Formula & Space group & System & experiment & Functional & Remark & Result \\
\hline
SrMgPdGe2 & I-4m2, No. 119 & - & - & HSE06 hybrid DFT & - & density of states within about 0.4 eV of the Fermi energy 0.289 states/eV per atom \\
antiperovskite Co3PdN & - & - & Co3PdN (Pm-3m): ordered moment 1.2 μB (film, for Co, magnetometry) & vdW-DF-cx & - & density of states within about 0.4 eV of the Fermi energy 1.168 states/eV per atom; spin polarisation near the Fermi level -58.60 %; largest atomic spin magnetic moment 1.524 μ_B \\
Sr2MgAg & Fm-3m & - & - & WC & - & density of states within about 0.4 eV of the Fermi energy 0.808 states/eV per atom \\
HfMoGa6 & P4/mmm, No. 123 & neutral V(Mo), 32 atoms per supercell, pure elements as reference & - & DFT (PBEsol) & - & energy of formation 0.31 eV \\
BaCaCdPAs & Cmc2_1, No. 36 & (100) slab, film thickness 6.5 Å & - & HSE06 hybrid DFT & - & theoretical bandgap energy 1.00 eV \\
LiCrSe2 & R-3m, No. 166 & (11-20) slab, film thickness 14.6 Å & - & SevenNet-l3i5 (machine-learned potential) & - & surface energy σ 0.62 J m⁻² \\
Ti4SnPN2 & P-6m2, No. 187 & - & - & HSE06 hybrid DFT & - & density of states within about 0.4 eV of the Fermi energy 0.416 states/eV per atom \\
TaPtCuZn & F-43m & (110) surface, 13.0 Å film & - & r2SCAN+D3(BJ)-ATM+SOC & doubtful: it includes the strain energy of another functional's geometry & surface energy σ 2.26 J m⁻² \\